First-principles data

Crystal & Space group & expt. & Functional & Volume per atom [Å³ per atom] \\
\hline
wurtzite gallium arsenide & P6₃mc, hexagonal & GaAs (F-43m): volume 22.59 Å³/atom (diffraction) & PET-OMat-S (machine-learned potential) & 24 \\
VCoSi & Pnma, orthorhombic & volume 12.23 Å³/atom (293 K, diffraction) & PET-OMat-S (machine-learned potential) & 12 \\